DFT results

Within LDA, C12H12S4 [P21/c] (at 3 GPa) is found to have an average volume per atom of 8.3 A^3/atom. In the lab, C12H12S4 (P21/c) at ambient pressure shows a volume of 10.66 Å³/atom (296 K, diffraction).

hexagonal Bi<sub>2</sub>VZr<sub>3</sub>Ta<sub>3</sub> [P-62m] was studied in SOGGA, where its average volume per atom equals 20.1 A^3/atom.

Ga3InAlN5 [R3m] was studied in LDA, where its average volume per atom equals 9.7 A^3/atom.

Within PBEsol, tetragonal IrRu<sub>2</sub>Ti<sub>3</sub> [I4/mmm] ((001) biaxial strain, ε = -1.2%) is found to have an average volume per atom of 14.1 A^3/atom.

tetragonal Ga<sub>4</sub>Fe<sub>9</sub>GdB [I4/mcm] was studied in PBE+U, where its average volume per atom equals 13.6 A^3/atom.

Within r2SCAN, tetragonal AlInB<sub>2</sub>P<sub>4</sub> [I-42m] is found to have an average volume per atom of 16.8 A^3/atom.

Au6Cd [R-3] (at 5 GPa) was studied in r2SCAN, where its average volume per atom equals 17.4 A^3/atom.

trigonal Pb<sub>2</sub>Rb<sub>2</sub>PAs [P3m1] was studied in PBEsol, where its average volume per atom equals 33.5 A^3/atom.